We ran r2SCAN on Rh$_{8}$Zn [I4/mmm] and found that its volume is 13.8 Å³/atom. We ran PBE on Ce3Ni2Si8 [Cmmm] and found that its volume is 17.2 Å³/atom. When it is measured, the volume is 17.04 Å³/atom (diffraction). We ran PBEsol on K2BaP6 [P6/mcc] and found that its volume is 26.9 Å³/atom. We ran r2SCAN on CaIr₄ZnB₄ [F222, No. 22] and found that its volume is 14.1 Å³/atom. When VAuAl [P6$_{3}$/mmc] (NSP calculation) is calculated with r2SCAN, the volume is 15.1 Å³/atom. When KAg$_{4}$Cl$_{5}$ [I-4] is calculated with r2SCAN, the volume is 27.3 Å³/atom. We ran HSEsol on CsBa$_{3}$SnCl$_{3}$ [Pm-3m] and found that its volume is 37.8 Å³/atom. When Ti$_{2}$Cu$_{3}$Al [P6$_{3}$/mmc] is calculated with r2SCAN, the volume is 13.9 Å³/atom. When LiMnO(PO$_{4}$) [C2/c] is calculated with r2SCAN, the volume is 9.9 Å³/atom. When Mn$_{2}$Ni$_{3}$Pt$_{3}$ [R-3m] is calculated with r2SCAN, the volume is 13.3 Å³/atom. When manganese ferrite [I-42m] is calculated with r2SCAN+U, the volume is 13.8 Å³/atom. In the lab, MnFe2O4 (Fd-3m) shows a volume of 10.96 Å³/atom (diffraction). When MnSn$_{2}$O$_{6}$ [P4$_{2}$/mnm] is calculated with r2SCAN, the volume is 11.1 Å³/atom. When Li$_{2}$MgCr$_{2}$O$_{5}$ [C2] is calculated with r2SCAN+U, the volume is 8.7 Å³/atom. We ran r2SCAN+rVV10 on Cs$_{2}$Al$_{2}$SiAs$_{4}$ [P4$_{2}$/mcm] and found that its volume is 28.3 Å³/atom. When Ca$_{2}$SmPbN [P4/mmm] is calculated with PBE, the volume is 23.9 Å³/atom. When cubic K$_{2}$NiFe(CN)$_{6}$ is calculated with r2SCAN, the volume is 16.4 Å³/atom. Experiment gives K2NiFe(CN)6 (Fm-3m) a volume of 15.44 Å³/atom (diffraction). When LiTi$_{2}$IrSn$_{2}$ [I-42d] is calculated with r2SCAN, the volume is 19.2 Å³/atom. When Cs$_{3}$NbO$_{4}$ [Imm2] is calculated with r2SCAN+rVV10, the volume is 25.1 Å³/atom. We ran r2SCANh on tetragonal bismuth oxyiodide [P4/nmm] and found that its volume is 25.5 Å³/atom. When it is measured, the volume is 24.16 Å³/atom (diffraction). When terbium vanadate [I4$_{1}$/amd] is calculated with r2SCAN, the volume is 13.4 Å³/atom. When TbVO4 (I41/amd) is measured, the volume is 13.58 Å³/atom (diffraction). When ferric arsenate [I-4] is calculated with r2SCAN+U, the volume is 17.8 Å³/atom. Measurements on FeAsO4 (P21/c) find a volume of 12.36 Å³/atom (diffraction). When molybdenum trioxide [I4/m] (NSP calculation) is calculated with r2SCAN, the volume is 13.2 Å³/atom. Experiment gives MoO3 (Pnma) a volume of 12.69 Å³/atom (diffraction). When Li$_{2}$BaCdAs$_{2}$ [P3m1] is calculated with r2SCAN, the volume is 22.9 Å³/atom. When MnHfO$_{2}$F$_{2}$ [I4$_{1}$md] is calculated with r2SCAN+U, the volume is 13.0 Å³/atom.